DFT results

Q: What does PBE+D3(BJ) give for 1T-SnSe₂ (remark: without LO-TO splitting)?
A: The highest phonon wavenumber at q = 0 (without LO–TO splitting) is 240 1/cm.

Task: estimate the MACE-MPA-0 (machine-learned potential) result for hexagonal niobium cobalt germanide NbCo₆Ge₆ [P6/mmm] (remark: without LO-TO splitting).
Answer: highest phonon wavenumber at q = 0 (without LO–TO splitting) 322 1/cm

Q: What does DFT (PBE) give for tetragonal Nb₂CN [P4/nmm] (uniaxial [001] strain of +1.5%)?
A: The a-axis lattice constant is 3.134 Å, the c lattice constant is 9.085 Å, the crystallographic density Dx is 7.882 g/cm3, the mean nearest-neighbor separation is 2.213 Å, the minimum first-shell coordination distance d_min of N is 2.218 Å and the largest N–ligand distance in the first coordination shell is 2.333 Å.

Q: What does DFT (PBE) give for hexagonal aluminum phosphide AlP [P6₃mc] (keeping the AlAs lattice)?
A: The stiffness matrix element C33 is 118.7 GPa, the stiffness matrix element C44 is 37.16 GPa, the Poisson's ratio νH in the Hill approximation is 0.152, the polycrystalline longitudinal sound velocity is 7.143 km/s, the vt (polycrystal) is 4.575 km/s and the ΘD (elastic) is 522.0 K.
Measurements on unstrained AlP (F-43m) find a Debye temperature of 687 K (300 K).

Task: estimate the DFT (PBEsol) result for tetragonal scandium silver copper chloride Sc₂AgCuCl₈ [P-4] (+4.5% biaxial strain in (110), no Poisson relaxation).
Answer: me* 0.98 m_0

Q: What does DFT (PBEsol) give for NiTeSe [P3m1]?
A: The electronic density of states near the Fermi level (within about 0.2 eV) is 0.485 states/eV per atom and the ⟨vF⟩ is 5.537 10⁵ m/s.

Task: estimate the DFT (PBE) result for rhombohedral In₄GaAs₂Sb₃ [R3m] (under biaxial strain of +3% in the (001) plane).
Answer: a-axis lattice constant 4.650 Å, c lattice constant 54.44 Å, crystallographic density Dx 5.103 g/cm3, mean nearest-neighbor separation 2.751 Å, minimum first-shell coordination distance d_min of Sb 2.708 Å and largest Sb–ligand distance in the first coordination shell 2.872 Å

Task: estimate the PBEsol+D3(BJ) result for β′-MgAg (pressurized to 2 GPa).
Answer: V/N 16 Å³/atom
As measured, MgAg (Pm-3m) at ambient pressure has a volume of 16.85 Å³/atom (diffraction).